{"formula": "PdCs2Se2", "sg": "Immm, No. 71", "xc": "r2SCANh", "calculated Eg^dir [eV]": 2.189}
{"formula": "Sn2Sc2Y2N", "sg": "I4/mmm, No. 139", "xc": "PET-OMat-S (machine-learned potential)", "C44 [GPa]": 34.36, "isotropic Poisson ratio (VRH)": 0.242, "longitudinal wave velocity of the polycrystalline aggregate [km/s]": 5.059, "polycrystalline shear wave velocity [km/s]": 2.953, "elastic-constant Debye temperature TD [K]": 345.8}
{"formula": "ordered GaP0.6Sb0.4", "sg": "R3m, No. 160", "case": "with the lattice vectors of In5P3Sb2", "xc": "PBEsol", "remark": "without LO-TO splitting", "highest-frequency Γ mode without LO–TO splitting [1/cm]": 274}
{"formula": "NiRu2Al3", "sg": "P-3m1", "xc": "rSCAN", "electronic DOS in a window of about ±0.2 eV centered on the Fermi energy [states/eV per atom]": 0.220}
{"formula": "Sr2K2NiO2S2", "sg": "I4/mmm", "xc": "PBEsol", "remark": "without LO-TO splitting", "highest-frequency Γ mode without LO–TO splitting [1/cm]": 401}
{"formula": "Al5InAs4Sb2", "sg": "P3m1, No. 156", "xc": "PBEsol", "V/N [Å^3/atom]": 25.6}
{"formula": "AlRh3Sr2", "sg": "R-3m, No. 166", "xc": "PBEsol", "V/N [Å^3/atom]": 18.7}
{"formula": "HfZnNa2SeS3", "sg": "Cm, No. 8", "xc": "LDA", "effective mass of electrons [m₀]": 0.63}
{"formula": "BeMnGeSiAs4", "sg": "I-4, No. 82", "xc": "LAK", "largest local magnetic moment (spin contribution) [μ_B]": 4.257}
{"formula": "Zn2MgSe3", "sg": "I-4m2, No. 119", "case": "(001) biaxial strain, ε = -2%", "xc": "WC", "elastic strain energy [meV per atom]": 4.495, "half-trace of the in-plane stress tensor (compression negative) [GPa]": -1.403}
{"formula": "Co2LiSn", "sg": "Fm-3m", "case": "on the lattice of Co2FeSn", "xc": "LDA", "total magnetic moment per atom [μB per atom]": 0.00}
{"formula": "Pt", "sg": "P63/mmc", "xc": "EAM (force field)", "V/N [Å^3/atom]": 15.1, "experimental value": "Pt (Fm-3m): volume 15.08 Å³/atom (diffraction)"}
{"formula": "Na2LaScSeS3", "sg": "Pm", "xc": "vdW-DF3-opt2", "V/N [Å^3/atom]": 23.2}
{"formula": "Pb3SSe2", "sg": "C2/m, No. 12", "xc": "PET-OMat-S (machine-learned potential)", "bulk modulus K [GPa]": 48}
{"formula": "CsLiHgS2", "sg": "I-4m2", "xc": "PBEsol", "V/N [Å^3/atom]": 24.9}
{"formula": "Sn2Mg2Sr", "sg": "I4/mmm, No. 139", "xc": "rev-vdW-DF2", "V/N [Å^3/atom]": 28.0}
{"formula": "Hf2Mo", "sg": "Cmcm", "xc": "r2SCAN", "electronic DOS in a window of about ±0.2 eV centered on the Fermi energy [states/eV per atom]": 1.044}
{"formula": "Al5PAs2Sb2", "sg": "Imm2", "xc": "r2SCAN", "V/N [Å^3/atom]": 24.8}
{"formula": "AlPd2Mg2", "sg": "Immm, No. 71", "case": "uniaxial [001] strain of +1.5%, laterally clamped", "xc": "r2SCAN", "remark": "without LO-TO splitting", "highest-frequency Γ mode without LO–TO splitting [1/cm]": 368}
{"formula": "AgCa2Sr", "sg": "P4mm, No. 99", "xc": "r2SCAN", "formation energy [eV per atom]": -0.13}
{"formula": "CuZnAu2Sc2", "sg": "I4/mmm, No. 139", "xc": "PBEsol", "C33 [GPa]": 220.2, "C44 [GPa]": 60.13, "isotropic Poisson ratio (VRH)": 0.318, "longitudinal wave velocity of the polycrystalline aggregate [km/s]": 4.310, "polycrystalline shear wave velocity [km/s]": 2.226, "elastic-constant Debye temperature TD [K]": 290.7}
{"formula": "B2Al4P5As", "sg": "P3m1, No. 156", "xc": "SevenNet-0 (machine-learned potential)", "minimum optical phonon frequency ω_min at the Γ point (imaginary modes negative) [1/cm]": 49.72}
{"formula": "CdBeO2", "sg": "I-42d, No. 122", "case": "at a pressure of 3 GPa", "xc": "r2SCAN", "minimum optical phonon frequency ω_min at the Γ point (imaginary modes negative) [1/cm]": 125.3, "average κL at 300 K [W/m-K]": 8.950, "κ_lat ⊥ c at 300 K [W/m-K]": 9.237, "lattice thermal conductivity κL along c at 300 K [W/m-K]": 8.377, "average lattice thermal conductivity of the isotopically pure crystal at 300 K [W/m-K]": 9.169}
{"formula": "AgYO", "sg": "P4/nmm, No. 129", "xc": "HSE06", "bulk modulus K [GPa]": 71}
{"formula": "Al4Cu", "sg": "R-3m, No. 166", "xc": "EAM (force field)", "V/N [Å^3/atom]": 15.7}
{"formula": "zirconium(IV) selenide (ZrSe2)", "sg": "R-3m, No. 166", "case": "(0001) biaxial strain, ε = +0.75%", "xc": "rev-vdW-DF2", "V/N [Å^3/atom]": 26.4}
{"formula": "orthorhombic barium silicide", "case": "(010) biaxial strain, ε = +0.8%", "xc": "r2SCAN", "a [Å]": 9.121, "length of lattice vector b [Å]": 6.716, "unit-cell parameter c [Å]": 11.69, "mass density [g/cm³]": 3.589, "nearest-neighbor distance averaged over all atoms [Å]": 2.738, "minimum first-shell distance around Si [Å]": 2.389, "experimental value": "BaSi2 (Pnma): a = 8.92, b = 6.75, c = 11.57 Å (diffraction, on the paper's own axes); unstrained BaSi2 (orthorhombic BaSi2 type, Pnma): density 3.54 g/cm³"}
{"formula": "BAl3N3P", "sg": "Amm2, No. 38", "xc": "HISS", "V/N [Å^3/atom]": 10.9}
{"formula": "Zn4TaTi", "sg": "P4/mmm, No. 123", "xc": "r2SCAN", "mass density [g/cm³]": 9.134, "nearest-neighbor distance averaged over all atoms [Å]": 2.671, "a [Å]": 2.840, "unit-cell parameter c [Å]": 11.05, "average Ta-site bond length (12 nearest neighbors) [Å]": 2.822}
{"formula": "WTi", "sg": "Pmm2, No. 25", "xc": "r2SCAN", "V/N [Å^3/atom]": 16.3}
{"formula": "Sn2CdPbTe2Se2", "sg": "Pmmm, No. 47", "xc": "r2SCAN", "V/N [Å^3/atom]": 29.4}
{"formula": "K2CaMg2Te4", "sg": "C2/m", "xc": "r2SCAN", "minimum optical phonon frequency ω_min at the Γ point (imaginary modes negative) [1/cm]": 50.02, "one-third of the trace of the high-frequency dielectric tensor": 4.610, "direction-averaged n(0)": 2.147}